First-principles data

According to RPBE, cubic double perovskite barium zinc tungstate has an energy of formation of -2.26 eV per atom.
According to GGA-PBEsol, CsSc(SeO3)2 (Pnma) has an energy of formation of -1.81 eV per atom.
At the B3LYP level, C15 HfZn2 shows an energy of formation of -0.16 eV per atom.
According to r2SCAN+D4, TiS3 (P21/m) has an energy of formation of -1.16 eV per atom.
As measured, KOH (P21/m) has a formation enthalpy of -425.85 kJ/mol (298 K). According to r²SCAN, potassium hydroxide (P21/c) has an energy of formation of -1.43 eV per atom.
Experimentally, MgMoO4 (C2/m) has a formation enthalpy of -329.9 kcal/mol (298 K). According to r2SCAN+D3, wolframite-type magnesium molybdate (P2/c) has an energy of formation of -2.50 eV per atom.
At the rVV10 level, Fe2Ge3 (P-4c2) shows an energy of formation of -0.04 eV per atom.
According to GGA-PBEsol, EuGa2Se4 (Fddd) has an energy of formation of -1.02 eV per atom.
Experimentally, ScRh3 (Pm-3m) has a formation enthalpy of -207 kJ/mol (give or take 0.015, by direct synthesis calorimetry). According to PET-OMATPES (a learned potential that was trained on r2SCAN), at its own relaxed structure and not DFT's, L12 ScRh3 has an energy of formation of -0.64 eV per atom.
Experimentally, CuH (P63mc) has a formation enthalpy of 5.1 kcal/mol (298 K). According to PBE+D3, wurtzite copper hydride has an energy of formation of 0.13 eV per atom.
At the r2SCAN0 level, BaMn2P2 (I4/mmm) shows an energy of formation of -1.12 eV per atom.
At the AM05 level, Mg2GeSe4 (Pnma) shows an energy of formation of -0.82 eV per atom.
Experimentally, Cr3Si (Pm-3n) has a formation enthalpy of -33.7 kcal/mol (cubic). According to PBE0, A15 trichromium silicide has an energy of formation of -0.05 eV per atom.
At the optB86b-vdW level, ytterbium orthovanadate (I41/amd) shows an energy of formation of -2.89 eV per atom.
Experimentally, EuF2 (Fm-3m) has a formation enthalpy of -1188 kJ/mol. At the DFT-LDA level, EuF2 (Fm-3m) shows an energy of formation of -4.01 eV per atom.
Experimentally, GaTe (C2/m) has a formation enthalpy of -78 kJ/mol (298 K, calorimetry). At the OFR2 level, monoclinic gallium telluride (C2/m) shows an energy of formation of -0.38 eV per atom.
At the SCAN level, corundum-type Mg4Ta2O9 (P-3c1) shows an energy of formation of -3.12 eV per atom.
Measurements on SrSeO4 (P21/c) find a formation enthalpy of -1143 kJ/mol, or -1.974 eV/atom (298 K). At the HSE level, monazite-type strontium selenate shows an energy of formation of -1.74 eV per atom.
In experiments on PrAs (Fm-3m), the formation enthalpy is -73.4 kcal/mol, or -1.59 eV/atom (NaCl structure). At the OFR2 level, PrAs (Fm-3m) shows an energy of formation of -1.66 eV per atom.
According to revPBE, BaCuSF (P4/nmm) has an energy of formation of -1.97 eV per atom.
At the BLYP level, CsGdZnTe3 (Cmcm) shows an energy of formation of -1.20 eV per atom.
In the lab, Ag2WO4 (phase not stated) shows a formation enthalpy of -221.2 kcal/mol (298 K). According to SCAN, γ-silver tungstate (Fd-3m) has an energy of formation of -1.37 eV per atom.
According to BLYP, dicalcium cuprate (Immm) has an energy of formation of -2.31 eV per atom.
Experiment gives TiC (Fm-3m) a formation enthalpy of -184.5 kJ/mol (298 K). At the LAK level, rock-salt TiC (Fm-3m) shows an energy of formation of -0.86 eV per atom.